Computed values

Task: estimate the SCAN0 result for Ba3La4O9 in R32.
Answer: calculated E_g (direct) 5.258 eV

Task: estimate the rVV10 result for AgH4MoNSe4 in I-4 (on the lattice of AgH4MoNS4).
Answer: calculated E_g (direct) 0.981 eV

Q: What does HSE06 give for SrTiV2O8 in P-3m1?
A: The calculated E_g (direct) is 3.834 eV.

Q: What does HSE06 give for antiperovskite Mg3NAs in Pm-3m (at 10 GPa)?
A: The calculated E_g (direct) is 2.301 eV.

Task: estimate the HSE06 result for Pb2CdS3 in P-3m1.
Answer: calculated E_g (direct) 1.341 eV

Q: What does PBEsol give for Mg2Si2PSbAs2 in C2 (+3% biaxial strain in the (001) plane)?
A: The calculated E_g (direct) is 0.824 eV.

Task: estimate the revPBE0 result for Ga3NP2 in I-4m2 (-2% uniaxial strain along [001]).
Answer: calculated E_g (direct) 1.940 eV

When CdZn3O4 (alloy, P63mc) is measured, the band gap is 2.46 eV (film, near-band-edge luminescence).
Q: What does AK13 give for CdZn3O4 in P-4m2?
A: The calculated E_g (direct) is 1.368 eV.